Calculated properties

Q: What does r2SCAN+U give for orthorhombic nickel arsenate (remark: without scattering by spins)?
A: The BTE-calculated LTC along the a axis at 300 K using r2SCAN+U is 14.88 W m⁻¹ K⁻¹, the b-axis lattice thermal conductivity κl at T = 300 K from Boltzmann transport theory at the r²SCAN+U level is 12.98 W m⁻¹ K⁻¹, the phonon thermal conductivity in the c direction at 300 K from the BTE with r2SCAN+U force constants is 16.62 W m⁻¹ K⁻¹, the maximum directional κL at 300 K from the r2SCAN+U phonon Boltzmann transport equation is 16.62 W m⁻¹ K⁻¹ and the average κL at 300 K without isotope scattering (r2SCAN+U, phonon BTE) is 14.97 W m⁻¹ K⁻¹.

Q: What does r2SCAN+U give for ZrVO4 in P2/c (remark: without scattering by spins)?
A: The BTE-calculated LTC along the a axis at 300 K using r2SCAN+U is 9.54 W m⁻¹ K⁻¹, the b-axis lattice thermal conductivity κl at T = 300 K from Boltzmann transport theory at the r²SCAN+U level is 6.12 W m⁻¹ K⁻¹, the phonon thermal conductivity in the c direction at 300 K from the BTE with r2SCAN+U force constants is 10.36 W m⁻¹ K⁻¹, the maximum directional κL at 300 K from the r2SCAN+U phonon Boltzmann transport equation is 10.66 W m⁻¹ K⁻¹ and the average κL at 300 K without isotope scattering (r2SCAN+U, phonon BTE) is 8.78 W m⁻¹ K⁻¹.

Task: estimate the r2SCAN+U result for rutile GeO2 in P42/mnm.
Answer: BTE-calculated LTC along the a axis at 300 K using r2SCAN+U 39.03 W m⁻¹ K⁻¹, b-axis lattice thermal conductivity κl at T = 300 K from Boltzmann transport theory at the r²SCAN+U level 39.03 W m⁻¹ K⁻¹, phonon thermal conductivity in the c direction at 300 K from the BTE with r2SCAN+U force constants 62.24 W m⁻¹ K⁻¹, maximum directional κL at 300 K from the r2SCAN+U phonon Boltzmann transport equation 62.24 W m⁻¹ K⁻¹, phonon mean free path at 50% cumulative lattice thermal conductivity at 300 K (BTE, r2SCAN+U) 62.0 nm and average κL at 300 K without isotope scattering (r2SCAN+U, phonon BTE) 49.35 W m⁻¹ K⁻¹
When GeO2 (P42/mnm) is measured, the thermal conductivity is 52.9 W/(m K) (film, 1100 nm, along c, 300 K, time-domain thermoreflectance).

Task: estimate the r2SCAN+U+rVV10 result for CaCo2O4 in I41/a, #88 (remark: without scattering by spins).
Answer: BTE-calculated LTC along the a axis at 300 K using r2SCAN+U 5.38 W m⁻¹ K⁻¹, b-axis lattice thermal conductivity κl at T = 300 K from Boltzmann transport theory at the r²SCAN+U level 5.38 W m⁻¹ K⁻¹, phonon thermal conductivity in the c direction at 300 K from the BTE with r2SCAN+U force constants 8.39 W m⁻¹ K⁻¹, average κL at 300 K without isotope scattering (r2SCAN+U, phonon BTE) 6.40 W m⁻¹ K⁻¹ and maximum directional κL at 300 K from the r2SCAN+U phonon Boltzmann transport equation 8.39 W m⁻¹ K⁻¹

Q: What does r2SCAN+U give for BFeO4Pb in Pnma, #62 (remark: without scattering by spins)?
A: The BTE-calculated LTC along the a axis at 300 K using r2SCAN+U is 2.11 W m⁻¹ K⁻¹, the b-axis lattice thermal conductivity κl at T = 300 K from Boltzmann transport theory at the r²SCAN+U level is 3.95 W m⁻¹ K⁻¹, the phonon thermal conductivity in the c direction at 300 K from the BTE with r2SCAN+U force constants is 2.84 W m⁻¹ K⁻¹, the maximum directional κL at 300 K from the r2SCAN+U phonon Boltzmann transport equation is 3.95 W m⁻¹ K⁻¹ and the average κL at 300 K without isotope scattering (r2SCAN+U, phonon BTE) is 3.01 W m⁻¹ K⁻¹.

Task: estimate the r2SCAN+U result for CrVO3 in R3c (remark: without scattering by spins).
Answer: BTE-calculated LTC along the a axis at 300 K using r2SCAN+U 28.04 W m⁻¹ K⁻¹, b-axis lattice thermal conductivity κl at T = 300 K from Boltzmann transport theory at the r²SCAN+U level 28.04 W m⁻¹ K⁻¹, phonon thermal conductivity in the c direction at 300 K from the BTE with r2SCAN+U force constants 30.83 W m⁻¹ K⁻¹, maximum directional κL at 300 K from the r2SCAN+U phonon Boltzmann transport equation 30.83 W m⁻¹ K⁻¹ and average κL at 300 K without isotope scattering (r2SCAN+U, phonon BTE) 29.10 W m⁻¹ K⁻¹

Q: What does r2SCAN+U give for bunsenite (nickel oxide) (remark: without scattering by spins)?
A: The BTE-calculated LTC along the a axis at 300 K using r2SCAN+U is 41.94 W m⁻¹ K⁻¹, the b-axis lattice thermal conductivity κl at T = 300 K from Boltzmann transport theory at the r²SCAN+U level is 41.94 W m⁻¹ K⁻¹, the phonon thermal conductivity in the c direction at 300 K from the BTE with r2SCAN+U force constants is 41.94 W m⁻¹ K⁻¹, the maximum directional κL at 300 K from the r2SCAN+U phonon Boltzmann transport equation is 41.94 W m⁻¹ K⁻¹ and the average κL at 300 K without isotope scattering (r2SCAN+U, phonon BTE) is 43.62 W m⁻¹ K⁻¹.
Experiment gives it a thermal conductivity of 45 W/(m K) (298 K) and a thermal conductivity of 30 W/(m K) (300 K).

Task: estimate the r2SCAN+U result for Cu2NiSiO5 in C2/m (remark: without scattering by spins).
Answer: BTE-calculated LTC along the a axis at 300 K using r2SCAN+U 7.16 W m⁻¹ K⁻¹, b-axis lattice thermal conductivity κl at T = 300 K from Boltzmann transport theory at the r²SCAN+U level 5.82 W m⁻¹ K⁻¹, phonon thermal conductivity in the c direction at 300 K from the BTE with r2SCAN+U force constants 10.55 W m⁻¹ K⁻¹, maximum directional κL at 300 K from the r2SCAN+U phonon Boltzmann transport equation 10.86 W m⁻¹ K⁻¹ and average κL at 300 K without isotope scattering (r2SCAN+U, phonon BTE) 7.03 W m⁻¹ K⁻¹

Q: What does r2SCAN+U give for T′-praseodymium cuprate (remark: without scattering by spins)?
A: The BTE-calculated LTC along the a axis at 300 K using r2SCAN+U is 8.91 W m⁻¹ K⁻¹, the b-axis lattice thermal conductivity κl at T = 300 K from Boltzmann transport theory at the r²SCAN+U level is 8.91 W m⁻¹ K⁻¹, the phonon thermal conductivity in the c direction at 300 K from the BTE with r2SCAN+U force constants is 4.37 W m⁻¹ K⁻¹, the maximum directional κL at 300 K from the r2SCAN+U phonon Boltzmann transport equation is 8.91 W m⁻¹ K⁻¹ and the average κL at 300 K without isotope scattering (r2SCAN+U, phonon BTE) is 7.43 W m⁻¹ K⁻¹.

Q: What does r2SCAN+U give for copper(II) phosphate in P-1, #2 (remark: without scattering by spins)?
A: The BTE-calculated LTC along the a axis at 300 K using r2SCAN+U is 6.07 W m⁻¹ K⁻¹, the b-axis lattice thermal conductivity κl at T = 300 K from Boltzmann transport theory at the r²SCAN+U level is 3.76 W m⁻¹ K⁻¹, the phonon thermal conductivity in the c direction at 300 K from the BTE with r2SCAN+U force constants is 5.63 W m⁻¹ K⁻¹, the maximum directional κL at 300 K from the r2SCAN+U phonon Boltzmann transport equation is 6.79 W m⁻¹ K⁻¹ and the average κL at 300 K without isotope scattering (r2SCAN+U, phonon BTE) is 5.10 W m⁻¹ K⁻¹.

Task: estimate the r2SCAN+U result for Mg6MnO8Zn in P4/mmm, #123 (remark: without scattering by spins).
Answer: BTE-calculated LTC along the a axis at 300 K using r2SCAN+U 20.82 W m⁻¹ K⁻¹, b-axis lattice thermal conductivity κl at T = 300 K from Boltzmann transport theory at the r²SCAN+U level 20.82 W m⁻¹ K⁻¹, phonon thermal conductivity in the c direction at 300 K from the BTE with r2SCAN+U force constants 21.29 W m⁻¹ K⁻¹, maximum directional κL at 300 K from the r2SCAN+U phonon Boltzmann transport equation 21.29 W m⁻¹ K⁻¹ and average κL at 300 K without isotope scattering (r2SCAN+U, phonon BTE) 21.63 W m⁻¹ K⁻¹

Task: estimate the r2SCAN+U result for CdMnO4Sn in Imma, #74 (remark: without scattering by electrons or spins).
Answer: BTE-calculated LTC along the a axis at 300 K using r2SCAN+U 8.17 W m⁻¹ K⁻¹, b-axis lattice thermal conductivity κl at T = 300 K from Boltzmann transport theory at the r²SCAN+U level 11.23 W m⁻¹ K⁻¹, phonon thermal conductivity in the c direction at 300 K from the BTE with r2SCAN+U force constants 8.50 W m⁻¹ K⁻¹, maximum directional κL at 300 K from the r2SCAN+U phonon Boltzmann transport equation 11.23 W m⁻¹ K⁻¹ and average κL at 300 K without isotope scattering (r2SCAN+U, phonon BTE) 9.40 W m⁻¹ K⁻¹

Q: What does r2SCAN+U give for Ni2Co(PO4)2 in P21 (remark: without scattering by spins)?
A: The BTE-calculated LTC along the a axis at 300 K using r2SCAN+U is 5.13 W m⁻¹ K⁻¹, the b-axis lattice thermal conductivity κl at T = 300 K from Boltzmann transport theory at the r²SCAN+U level is 7.79 W m⁻¹ K⁻¹, the phonon thermal conductivity in the c direction at 300 K from the BTE with r2SCAN+U force constants is 5.04 W m⁻¹ K⁻¹, the maximum directional κL at 300 K from the r2SCAN+U phonon Boltzmann transport equation is 7.79 W m⁻¹ K⁻¹ and the average κL at 300 K without isotope scattering (r2SCAN+U, phonon BTE) is 6.00 W m⁻¹ K⁻¹.

Task: estimate the r2SCAN+U result for Cd6MnO8 in Fm-3m, #225 (remark: without scattering by spins).
Answer: BTE-calculated LTC along the a axis at 300 K using r2SCAN+U 5.03 W m⁻¹ K⁻¹, b-axis lattice thermal conductivity κl at T = 300 K from Boltzmann transport theory at the r²SCAN+U level 5.03 W m⁻¹ K⁻¹, phonon thermal conductivity in the c direction at 300 K from the BTE with r2SCAN+U force constants 5.03 W m⁻¹ K⁻¹, maximum directional κL at 300 K from the r2SCAN+U phonon Boltzmann transport equation 5.03 W m⁻¹ K⁻¹ and average κL at 300 K without isotope scattering (r2SCAN+U, phonon BTE) 5.09 W m⁻¹ K⁻¹

Task: estimate the r2SCAN+U result for F5Fe4O3 in Cmcm, #63 (remark: without scattering by spins).
Answer: BTE-calculated LTC along the a axis at 300 K using r2SCAN+U 5.86 W m⁻¹ K⁻¹, b-axis lattice thermal conductivity κl at T = 300 K from Boltzmann transport theory at the r²SCAN+U level 8.26 W m⁻¹ K⁻¹, phonon thermal conductivity in the c direction at 300 K from the BTE with r2SCAN+U force constants 6.52 W m⁻¹ K⁻¹, maximum directional κL at 300 K from the r2SCAN+U phonon Boltzmann transport equation 8.26 W m⁻¹ K⁻¹ and average κL at 300 K without isotope scattering (r2SCAN+U, phonon BTE) 6.89 W m⁻¹ K⁻¹

Q: What does r2SCAN+U give for As2CuO8Sr2 in C2/m, #12 (remark: without scattering by spins)?
A: The BTE-calculated LTC along the a axis at 300 K using r2SCAN+U is 1.78 W m⁻¹ K⁻¹, the b-axis lattice thermal conductivity κl at T = 300 K from Boltzmann transport theory at the r²SCAN+U level is 1.90 W m⁻¹ K⁻¹, the phonon thermal conductivity in the c direction at 300 K from the BTE with r2SCAN+U force constants is 1.53 W m⁻¹ K⁻¹, the maximum directional κL at 300 K from the r2SCAN+U phonon Boltzmann transport equation is 1.90 W m⁻¹ K⁻¹ and the average κL at 300 K without isotope scattering (r2SCAN+U, phonon BTE) is 1.76 W m⁻¹ K⁻¹.

Q: What does r2SCAN+U give for HfMnO6Sr2 in I4/m, #87 (remark: without scattering by spins)?
A: The BTE-calculated LTC along the a axis at 300 K using r2SCAN+U is 3.90 W m⁻¹ K⁻¹, the b-axis lattice thermal conductivity κl at T = 300 K from Boltzmann transport theory at the r²SCAN+U level is 3.90 W m⁻¹ K⁻¹, the phonon thermal conductivity in the c direction at 300 K from the BTE with r2SCAN+U force constants is 4.41 W m⁻¹ K⁻¹, the maximum directional κL at 300 K from the r2SCAN+U phonon Boltzmann transport equation is 4.41 W m⁻¹ K⁻¹ and the average κL at 300 K without isotope scattering (r2SCAN+U, phonon BTE) is 4.08 W m⁻¹ K⁻¹.

Q: What does r2SCAN+U give for delafossite CuO2Rh in R-3m, #166?
A: The BTE-calculated LTC along the a axis at 300 K using r2SCAN+U is 72.91 W m⁻¹ K⁻¹, the b-axis lattice thermal conductivity κl at T = 300 K from Boltzmann transport theory at the r²SCAN+U level is 72.91 W m⁻¹ K⁻¹, the phonon thermal conductivity in the c direction at 300 K from the BTE with r2SCAN+U force constants is 64.20 W m⁻¹ K⁻¹, the maximum directional κL at 300 K from the r2SCAN+U phonon Boltzmann transport equation is 72.91 W m⁻¹ K⁻¹, the phonon mean free path at 50% cumulative lattice thermal conductivity at 300 K (BTE, r2SCAN+U) is 78.2 nm and the average κL at 300 K without isotope scattering (r2SCAN+U, phonon BTE) is 71.71 W m⁻¹ K⁻¹.

Q: What does r2SCAN+U+rVV10 give for GeO3Zr in R-3, #148?
A: The BTE-calculated LTC along the a axis at 300 K using r2SCAN+U is 8.44 W m⁻¹ K⁻¹, the b-axis lattice thermal conductivity κl at T = 300 K from Boltzmann transport theory at the r²SCAN+U level is 8.44 W m⁻¹ K⁻¹, the phonon thermal conductivity in the c direction at 300 K from the BTE with r2SCAN+U force constants is 2.25 W m⁻¹ K⁻¹, the relative weight of four-phonon processes in the scattering of heat-conducting phonons at 300 K (r2SCAN+U Boltzmann transport) is 5.8 %, the phonon mean free path at 50% cumulative lattice thermal conductivity at 300 K (BTE, r2SCAN+U) is 58.3 nm and the average κL at 300 K without isotope scattering (r2SCAN+U, phonon BTE) is 6.44 W m⁻¹ K⁻¹.

Task: estimate the r2SCAN+U result for ordered Ba0.5Sr0.5Fe2O4 in P-31m, #162 (remark: without scattering by spins).
Answer: BTE-calculated LTC along the a axis at 300 K using r2SCAN+U 1.68 W m⁻¹ K⁻¹, b-axis lattice thermal conductivity κl at T = 300 K from Boltzmann transport theory at the r²SCAN+U level 1.68 W m⁻¹ K⁻¹, phonon thermal conductivity in the c direction at 300 K from the BTE with r2SCAN+U force constants 1.43 W m⁻¹ K⁻¹, maximum directional κL at 300 K from the r2SCAN+U phonon Boltzmann transport equation 1.68 W m⁻¹ K⁻¹ and average κL at 300 K without isotope scattering (r2SCAN+U, phonon BTE) 1.60 W m⁻¹ K⁻¹

Task: estimate the r2SCAN+U result for popovite (As2Cu5O10) (remark: without scattering by spins).
Answer: BTE-calculated LTC along the a axis at 300 K using r2SCAN+U 3.56 W m⁻¹ K⁻¹, b-axis lattice thermal conductivity κl at T = 300 K from Boltzmann transport theory at the r²SCAN+U level 2.79 W m⁻¹ K⁻¹, phonon thermal conductivity in the c direction at 300 K from the BTE with r2SCAN+U force constants 2.60 W m⁻¹ K⁻¹, maximum directional κL at 300 K from the r2SCAN+U phonon Boltzmann transport equation 4.13 W m⁻¹ K⁻¹ and average κL at 300 K without isotope scattering (r2SCAN+U, phonon BTE) 2.85 W m⁻¹ K⁻¹

Task: estimate the r2SCAN+U result for KNiIO6 in P312.
Answer: BTE-calculated LTC along the a axis at 300 K using r2SCAN+U 12.72 W m⁻¹ K⁻¹, b-axis lattice thermal conductivity κl at T = 300 K from Boltzmann transport theory at the r²SCAN+U level 12.72 W m⁻¹ K⁻¹, phonon thermal conductivity in the c direction at 300 K from the BTE with r2SCAN+U force constants 1.58 W m⁻¹ K⁻¹, maximum directional κL at 300 K from the r2SCAN+U phonon Boltzmann transport equation 12.72 W m⁻¹ K⁻¹, phonon mean free path at 50% cumulative lattice thermal conductivity at 300 K (BTE, r2SCAN+U) 24.7 nm and average κL at 300 K without isotope scattering (r2SCAN+U, phonon BTE) 9.12 W m⁻¹ K⁻¹

Q: What does r2SCAN+U give for LiV4O5F7 in P1 (remark: without scattering by spins)?
A: The BTE-calculated LTC along the a axis at 300 K using r2SCAN+U is 4.16 W m⁻¹ K⁻¹, the b-axis lattice thermal conductivity κl at T = 300 K from Boltzmann transport theory at the r²SCAN+U level is 4.89 W m⁻¹ K⁻¹, the phonon thermal conductivity in the c direction at 300 K from the BTE with r2SCAN+U force constants is 3.90 W m⁻¹ K⁻¹, the maximum directional κL at 300 K from the r2SCAN+U phonon Boltzmann transport equation is 4.99 W m⁻¹ K⁻¹ and the average κL at 300 K without isotope scattering (r2SCAN+U, phonon BTE) is 4.31 W m⁻¹ K⁻¹.

Task: estimate the r2SCAN+U result for Na4Ni5O10 in P-1 (remark: without scattering by spins).
Answer: BTE-calculated LTC along the a axis at 300 K using r2SCAN+U 9.74 W m⁻¹ K⁻¹, b-axis lattice thermal conductivity κl at T = 300 K from Boltzmann transport theory at the r²SCAN+U level 6.12 W m⁻¹ K⁻¹, phonon thermal conductivity in the c direction at 300 K from the BTE with r2SCAN+U force constants 7.20 W m⁻¹ K⁻¹, maximum directional κL at 300 K from the r2SCAN+U phonon Boltzmann transport equation 10.76 W m⁻¹ K⁻¹ and average κL at 300 K without isotope scattering (r2SCAN+U, phonon BTE) 8.44 W m⁻¹ K⁻¹